layered Li2MnO3: calculated and measured properties

### Néel temperature
| source | value | notes |
|---|---|---|
| r2SCAN+U | 23 K | calculated |
| experiment | 36.5 K | roughly, by magnetisation, on a single crystal |

### Formation energy
| source | value | notes |
|---|---|---|
| hybrid DFT (HSE06) | -2.02 eV/atom | calculated |
| DFT (r2SCAN) | -2.255 eV/atom | calculated |
| r2SCAN+U+rVV10 | -2.2 eV/atom | calculated |
| r2SCAN+rVV10 | -2.3 eV/atom | calculated |
| DFT-PBE | -1.996 eV/atom | calculated |
| r2SCAN+U | -2.198 eV/atom | calculated |
| PBE+U | -2.196 eV/atom | calculated |
| experiment | -1230 kJ/mol, or -2.13 eV/atom | formation enthalpy, powder, quoted experimental value |

### Curie-Weiss temperature
| source | value | notes |
|---|---|---|
| r2SCAN+U | 34 K | calculated |
| experiment | -44 K | from the magnetic susceptibility, on a polycrystal |

### Band gap
| source | value | notes |
|---|---|---|
| r2SCAN+U+rVV10 | 2.97 eV | calculated |
| hybrid DFT (HSE06) | 4.13 eV | calculated |
| HSE03 | 3.92 eV | calculated |
| DFT (LDA) | 1.49 eV | calculated |
| r2SCAN+U | 2.94 eV | calculated |
| r2SCAN+rVV10 | 2.77 eV | calculated |
| WC | 1.85 eV | calculated |
| DFT-PBEsol | 1.83 eV | calculated |
| r2SCANh | 3.83 eV | calculated |
| AM05 | 1.69 eV | calculated |
| LDA+U | 2.74 eV | calculated |
| mBJ | 3.65 eV | calculated |
| DFT (r2SCAN) | 2.76 eV | calculated |
| DFT-PBE | 1.97 eV | calculated |
| experiment | 2.03 eV | optical gap, roughly, at an unstated temperature, from the optical absorption edge |
| experiment | 2.17 eV | powder, diffuse reflectance |

### Volume
| source | value | notes |
|---|---|---|
| DFT-PBE | 8.44 Å³/atom | calculated |
| r2SCAN+U | 8.22 Å³/atom | calculated |
| PET-OMat-S (machine-learned potential) | 8.595 Å³/atom | calculated |
| r2SCAN+U+rVV10 | 8.14 Å³/atom | calculated |
| MACE-MPA-0 (machine-learned potential) | 8.703 Å³/atom | calculated |
| CHGNet 0.3.0 (machine-learned potential) | 8.663 Å³/atom | calculated |
| DFT (r2SCAN) | 8.18 Å³/atom | calculated |
| PBE+U | 8.58 Å³/atom | calculated |
| MACE-MPA-0+D3(BJ) (machine-learned potential) | 8.448 Å³/atom | calculated |
| DFT (LDA) | 7.783 Å³/atom | calculated |
| hybrid DFT (HSE06) | 8.16 Å³/atom | calculated |
| r2SCAN+rVV10 | 8.09 Å³/atom | calculated |
| experiment | 8.32 Å³/atom | diffraction |
| experiment | 8.24 Å³/atom | diffraction |
| experiment | 8.24 Å³/atom | diffraction |